Computed values

At the DFT-PBEsol level, tetragonal Re₆SnGeC₂ (P4/mmm) shows a D(E) averaged from about 0.2 eV below to about 0.2 eV above EF of 0.971 states/eV per atom.

At the PET-OMAD-S (machine-learned potential) level, ReGa2 (P63/mmc) shows a formation energy from the elements of 0.3 eV/atom.

At the rSCAN level, rutile-type silica (-3.6% uniaxial strain along [110], other dimensions held) shows a computed band gap of 6.5 eV. As measured, unstrained SiO2 (P42/mnm) has an optical gap of 8.75 eV (single crystal, 290 K, optical absorption threshold).

According to DFT (r2SCAN), cubic perovskite strontium stannate (at 10 GPa) has a mean atomic volume of 13 A^3/atom. In the lab, SrSnO3 (Pnma) at ambient pressure shows a volume of 13.07 Å³/atom (diffraction).

At the HSE06@PBE level, monoclinic MgCdPb₂O₄ (Pm) shows a computed band gap of 2.9 eV.

At the RPBE+D3 level, a sheet of Bi2Te2S shows an IP of 5.4 eV.

At the DFT-PBEsol level, orthorhombic TlAlPAs (Pmm2) shows a formation energy from the elements of -0.1 eV/atom.

At the MACE-MPA-0 (machine-learned potential) level, tetragonal YbNb₂O₆ (P4/mmm) (remark: without LO-TO splitting) shows a highest optical phonon frequency at Γ of 825 cm⁻¹.